MACE-MPA-0 (machine-learned potential) predicts that CaPbHf2O6 [P4mm, tetragonal] (remark: without LO-TO splitting) has a maximum zone-center phonon frequency (no LO-TO splitting) of 767 1/cm.
r²SCAN+rVV10 gives RuCoAl2 [P4/mmm, tetragonal] (using the RuRhAl2 cell parameters) a magnetization M of 0.09 Bohr magnetons per atom.
r²SCAN+rVV10 gives Ca2TiSnO6 [P4/mmm] (remark: doubtful) an average electron effective mass of 0.70 m₀.
PBE gives Cd2AsCl [P3m1] an elastic stiffness coefficient c44 of 4.96 GPa.
PBEsol predicts that Co4NiSi10 [I4/mmm, tetragonal] (-1% biaxial strain parallel to (110)) has a cell volume per atom of 12.5 A^3/atom.
LDA predicts that Li2H [P-3m1, trigonal] has a calculated E_gap of 0.00 eV.
LDA gives Pb2TiNbO6 [P4/mmm] (on the lattice of Pb2TiVO6) a D(E) averaged from about 0.2 eV below to about 0.2 eV above E_F of 0.201 states/eV per atom.
PBEsol gives ordered NaTa0.5Nb0.5O3 [R3, rhombohedral] (+2.25% shear deformation between [1-100] and [0001]) (remark: doubtful: the k-points may have missed a band edge, or a crossing of bands) an average electron effective mass of 2.75 m₀.
r²SCAN+D3(BJ) gives Ga2AlPAs2 [P3m1, trigonal] a ΔE_f of -0.53 eV per atom.
In experiments on GeTe (R3m), the optical gap is 0.5 eV. PBEsol gives α-GeTe [R3m] a calculated E_gap of 0.40 eV.
PBEsol predicts that a sheet of ZrSnS4 has an E_vac − E_CBM of 6.32 eV.
PBE gives AlBP2 [Pm] (+0.5% uniaxial strain along [001]) a calculated E_gap of 0.63 eV.
PBEsol predicts that Sr3HfTi2O9 [P-3m1, trigonal] (-1.5% biaxial strain parallel to (0001)) has a unit-cell parameter a of 5.515 Å, a cell length c of 6.953 Å, a crystallographic density D_x of 6.176 g/cm3, a mean NN distance of 2.103 Å, a minimum first-shell distance around Ti of 1.925 Å and a largest Ti–ligand distance in the first coordination shell of 1.952 Å.
r2SCAN predicts that Mg2CdZn3O6 [Cm, monoclinic] (under uniaxial strain of -2.25% in the [001] direction) has a calculated minimum direct energy gap of 1.647 eV.
Experimentally, unstrained La2O3 (P-3m1) has a band gap of 5.5 eV (optical edge). HSE06@PBE predicts that lanthanum sesquioxide [P6/mmm, hexagonal] (-1% biaxial strain parallel to (0001)) has a calculated E_gap of 2.84 eV.
r2SCAN predicts that ZrCo6Ge3Si3 [P-6m2, hexagonal] has a cell volume per atom of 12.4 A^3/atom.